First-principles data

Crystal  Symmetry  Case  measured  Method  Remark  Cell volume per atom [Å3/atom]
RhCu2In  P4/mmm  +1.2% uniaxial strain along [001]  -  r2SCAN meta-GGA  -  14.2
δ-AuSn  No. 194  +0.5% uniaxial strain along [11-20]  unstrained AuSn (P63/mmc): volume = 22.35 Å³/atom (diffraction)  GGA-PBEsol  doubtful: the k-mesh, or the interpolation on it, may be too coarse  22.6